Simulation summary

Calculations on the palladium zinc lead oxide PdZnPb2O6 (space group R3) (lattice fixed to that of CuZnPb2O6) with PBE yield a mean distance to the nearest neighbour of 2.074 Å and a mean distance from the Pd site to its 6 nearest neighbours of 2.030 Å.
Calculations on Ge2Si3 (space group Cm) (under biaxial strain of -2% in the (010) plane) with PBEsol yield a mean in-plane stress, positive in tension of -3.911 GPa.
Calculations on SnHfGeSiO8 (space group P2) with PBEsol yield a lattice constant a of 4.767 Å, a lattice constant b of 10.55 Å, a lattice constant c of 4.772 Å, a density of 7.280 g/cm³, a mean distance to the nearest neighbour of 1.787 Å and a β of the conventional cell of 90.03 °.
Calculations on LuBiTi2O6 (space group P4/mmm) with LDA yield a volume of 11.4 Å³ per atom.
Calculations on SnMg4GeSi2N8 (space group P1) (under uniaxial strain of +2.25% in the [100] direction) with PBE yield an energy relative to the unstrained cell of 4.043 meV/atom and a uniaxial stress, positive in tension of 5.025 GPa.
With r²SCAN, we obtain for the Al-Nb-Ru compound AlNbRu6 (space group P4/mmm) (+3.6% equibiaxial strain in (001), other strain components zero) a calculated band gap of 0.00 eV.
Calculations on the palladium cobalt silicide PdCo3Si8 (space group Cmmm) with PBE (remark: doubtful: it includes the strain energy of another functional's geometry) yield a formation energy of -0.39 eV per atom.
Calculations on the tungsten chromium aluminum carbide WCrAlC (space group P63mc) with MACE-MPA-0 (machine-learned potential) yield a shear modulus (Hill average) of 106.3 GPa, a Young's modulus (Hill average) of 272.9 GPa, an elastic constant C11 of 333.7 GPa, an elastic constant C12 of 144.8 GPa, an elastic constant C13 of 139.8 GPa and an elastic constant C33 of 378.9 GPa.
Calculations on Sc6C5N (space group C2/m) with optB88-vdW (remark: doubtful: it includes the strain energy of another functional's geometry) yield a formation energy of -0.68 eV per atom.
With PET-OMat-S+D3(BJ) (machine-learned potential), we obtain for BiBa2SbO6 (space group Fm-3m) (+2.4% equibiaxial strain in (001), other strain components zero) an energy relative to the unstrained cell of 16.48 meV/atom and a mean in-plane stress, positive in tension of 6.448 GPa.
Calculations on the Y-Zr compound YZr3 (space group Pm-3m) with r²SCAN yield a calculated band gap of 0.00 eV.
With HSE06, we obtain for the zirconium molybdenum sulfide ZrMoS4 (space group P2/m) a largest spin moment on one atom of 1.145 μB.
Calculations on the aluminum tantalum oxide AlTaO4 (space group C2/m) with HSE06@PBE yield a calculated band gap of 5.97 eV.
Calculations on the Li-Mg-Ag compound LiMg2Ag (space group Fm-3m) with MACE-MPA-0 (machine-learned potential) yield a longitudinal speed of sound in a polycrystal of 4.443 km/s, a transverse speed of sound in a polycrystal of 2.535 km/s and an elastic Debye temperature of 316.8 K.
With HSE06, we obtain for cubic perovskite HfPbO3 a calculated band gap of 3.52 eV. Experimentally, HfPbO3 (perovskite, Pbam) has a band gap of 3.4 eV (optical measurement).
With vdW-DF-cx, we obtain for InGaAsSb (space group Pmm2) (at 2 GPa) a density of states within about 0.2 eV of the Fermi level of 0.383 states/eV per atom.
Calculations on fluorite-type CoSi2 (+2% equibiaxial strain in (001), other strain components zero) with RPBE yield a lowest optical phonon at the zone centre (negative if imaginary) of 289.4 cm⁻¹.
With SCAN, we obtain for VGeSi (space group Fdd2) (+1.5% axial strain along [100] at fixed cross-section) a density of states within about 0.2 eV of the Fermi level of 0.579 states/eV per atom.
With HSE06, we obtain for Ga2NP (space group P3m1) (lattice fixed to that of Ga2NAs) a calculated band gap of 0.00 eV.
Calculations on the yttrium indium nitride Y2InN3 (space group Immm) with PBE yield an elastic Debye temperature of 514.9 K.
With PW91, we obtain for W2MoO9 (space group Cmmm) (-3% biaxial strain in the (001) plane) a calculated band gap of 0.20 eV.
Calculations on the Ir-Pd compound Ir2Pd (space group I4/mmm) (-4.5% axial strain along [001] at fixed cross-section) with PET-MAD-S 1.6 (machine-learned potential) yield an energy relative to the unstrained cell of 37.95 meV/atom and a uniaxial stress, positive in tension of -19.70 GPa.
With PBEsol, we obtain for the Fe-Co-Ni compound Fe3CoNi8 (space group Pmmm) a longest distance from Fe to its first shell of neighbours of 2.480 Å.
With PET-OMAD-S (machine-learned potential), we obtain for Ga3AlNAs3 (space group Cm) a volume of 19.3 Å³ per atom.
Calculations on β-GaS (under biaxial strain of +3% in the (0001) plane) with PBEsol+D3(BJ) yield an energy relative to the unstrained cell of 14.96 meV/atom and a mean in-plane stress, positive in tension of 3.837 GPa.
Calculations on Sc4In3N7 (space group R-3m) (R-3m order with 29% unlike pairs) with PW91 (remark: doubtful: it includes the strain energy of another functional's geometry) yield an energy relative to the R3m order of 0.550 meV/atom.
With PBE, we obtain for H2HfWO6 (space group R-3) a hole mass (harmonic mean over directions) of 0.813 m_e.
With r²SCAN+D3(BJ)-ATM, we obtain for rock-salt CaO (space group Fm-3m) a volume of 13.6 Å³ per atom. Experiment gives CaO (Fm-3m) a volume of 13.91 Å³/atom (diffraction).
With PBEsol, we obtain for hexagonal close-packed Ni a net magnetic moment of 0.65 μB per atom. Measurements on Ni (Fm-3m) find a saturation moment per atom of 0.6 μB (bulk).
Calculations on the barium calcium titanium oxide BaCa2Ti3O9 (space group Cmmm) with MACE-MPA-0 (machine-learned potential) (remark: without LO-TO splitting) yield a highest zone-center phonon frequency of 816 cm⁻¹.
Calculations on Hf2SiN4 (space group Imma) with MACE-MPA-0 (machine-learned potential) (remark: without LO-TO splitting) yield a highest zone-center phonon frequency of 765 cm⁻¹.
With PBE, we obtain for the barium hafnium indium silicide BaHfInSi2 (space group Cmmm) (external pressure of 0.5 GPa) a density of states within about 0.2 eV of the Fermi level of 0.393 states/eV per atom.